Computed values

crystal	symmetry	case	measured	theory	remark	result
CrFeBr6	-	nanosheet, ε_biax = +1.6% in plane	-	PBEsol	not the ground state	ionization energy 6.4 eV
PbSnSSe	Amm2, orthorhombic	-2% strain applied along the [100] axis	-	r²SCAN+rVV10	-	energy relative to the unstrained cell 2.013 meV/atom; uniaxial stress, positive in tension -1.213 GPa
MgCdHfGeO6	R3, rhombohedral	-	-	r2SCAN	-	hole mass (harmonic mean over directions) 2.007 m_e
ordered CdSe0.5Te0.5	P-4m2, tetragonal	-2.4% (001) biaxial strain, out-of-plane dimension fixed	-	PBEsol	-	mean distance to the nearest neighbour 2.651 Å; shortest distance from Se to its first shell of neighbours 2.619 Å; longest distance from Se to its first shell of neighbours 2.619 Å
HfAlB4	Pmmm	-	-	RPBE	-	density of states within about 0.2 eV of the Fermi level 0.144 states/eV per atom
Sr2CaTi2O7	I4mm	-	-	MACE-MPA-0 (machine-learned potential)	-	formation energy -3.2 eV/atom
YTaO4	P-4m2, tetragonal	fixed InTaO4 cell	-	PBEsol	-	mean distance to the nearest neighbour 2.082 Å; mean distance from the Y site to its 4 nearest neighbours 2.163 Å
TiWCN	P3, trigonal	at a pressure of 2.5 GPa	-	TPSS	-	density of states within about 0.4 eV of the Fermi level 0.350 states/eV per atom
GaSb	I-4m2, tetragonal	[110] axis strained by -2.25%, remaining dimensions unchanged	-	LDA	-	density of states within about 0.2 eV of the Fermi level 0.375 states/eV per atom; mean Fermi velocity 12.34 10⁵ m/s; uniaxial stress, positive in tension -3.251 GPa
bcc Mo	-	-	C44 110 GPa (bcc), Poisson's ratio 0.321 (bcc, 293 K), longitudinal speed of sound 6250 m/s (bcc), transverse speed of sound 3505 m/s (293 K), Debye temperature 380 K (bcc, mean value)	revTPSS	-	elastic constant C44 117.5 GPa; Poisson's ratio (Hill average) 0.293; longitudinal speed of sound in a polycrystal 6.681 km/s; transverse speed of sound in a polycrystal 3.614 km/s; elastic Debye temperature 481.2 K
ZrNb5N6	Cmmm, orthorhombic	at a pressure of 12 GPa	-	optB88-vdW	-	volume 11 Å³/atom
Ca3Zn4Sb4	Immm, orthorhombic	-	-	PBEsol	-	volume 24 Å³/atom
LiAuPbN2	P-4m2, tetragonal	-	-	HSE06	-	calculated band gap 0.0 eV
cubic BaZrO3	Pm-3m, cubic	-	electronic permittivity 4	PBEsol	-	mean electronic relative permittivity 4.938
TiSi3O8	P-4m2, tetragonal	-	-	rigid-ion Morse (force field)	-	volume 18 Å³/atom
Hf5NbC6	C2/m, monoclinic	biaxially strained by +2.4% in the (001) plane	-	PBE	-	density of states within about 0.4 eV of the Fermi level 0.196 states/eV per atom; energy relative to the unstrained cell 23.40 meV/atom; mean in-plane stress, positive in tension 12.27 GPa
Ti2Al3C4	P63/mmc	+1% biaxial strain in the (11-20) plane	-	PBE	-	calculated band gap 0.0 eV
ScGa2AlO6	R3, rhombohedral	R3 ordering, 50% unlike pairs	-	revPBE	doubtful: it includes the strain energy of another functional's geometry	energy relative to the R3 order with 46% unlike pairs -0.437 meV/atom
Ag3In3BiSb	Pm, monoclinic	-	-	LAK	doubtful: it includes the strain energy of another functional's geometry	formation energy 0.1 eV/atom
S3Cl2	P21/c, monoclinic	-	-	optB88-vdW	-	calculated smallest direct gap 1.854 eV
BeSiCSe	-	sheet, on the lattice of BeSiCTe	-	PBE+D3(BJ)	-	calculated band gap 0.9 eV
TiO2	Fd-3m	at 4.5 GPa	TiO2 (rutile, P42/mnm) at ambient pressure: static permittivity 96	PBE	-	static dielectric constant 7
Al5Co2MnPtNi	Pm, monoclinic	-	-	PBE	-	net magnetic moment 0.1 μB/atom
BaAlSiH	P3m1, trigonal	+3% (10-10) biaxial strain, out-of-plane dimension fixed	-	PBEsol	-	lowest optical phonon at the zone centre (negative if imaginary) 128.8 cm⁻¹
NbMoN2	P-3m1	-	-	r2SCAN	-	density of states within about 0.2 eV of the Fermi level 0.372 states/eV per atom
Nd3Ni13B2	P6/mmm	-	volume 13.14 Å³/atom (diffraction)	PBE	-	volume 13 Å³/atom
Ta3Ti2C5	C2/m, monoclinic	+1.5% strain applied along the [010] axis	-	AM05	-	density of states within about 0.2 eV of the Fermi level 0.306 states/eV per atom
Ni3ZnO4	Pm-3n, cubic	-	-	PBE	-	bulk modulus 197 GPa
rhombohedral BaTiO3	R3m, rhombohedral	-0.8% strain applied along the [0001] axis	unstrained BaTiO3 (R3m): volume 12.84 Å³/atom (diffraction)	PBE	-	volume 13 Å³/atom
NaLi2F3	P2/m, monoclinic	-	-	SevenNet-l3i5 (machine-learned potential)	-	formation energy -2.9 eV/atom
SbInSe2Te	-	sheet	-	PBEsol	doubtful: it includes the strain energy of another functional's geometry	formation energy -0.2 eV/atom
Li2ZrWO6	R3, rhombohedral	biaxially strained by -1.5% in the (0001) plane	-	PBEsol	-	lattice constant a 5.089 Å; lattice constant c 14.01 Å; density 6.105 g/cm³; mean distance to the nearest neighbour 1.932 Å; shortest distance from O to its first shell of neighbours 1.863 Å; longest distance from O to its first shell of neighbours 2.279 Å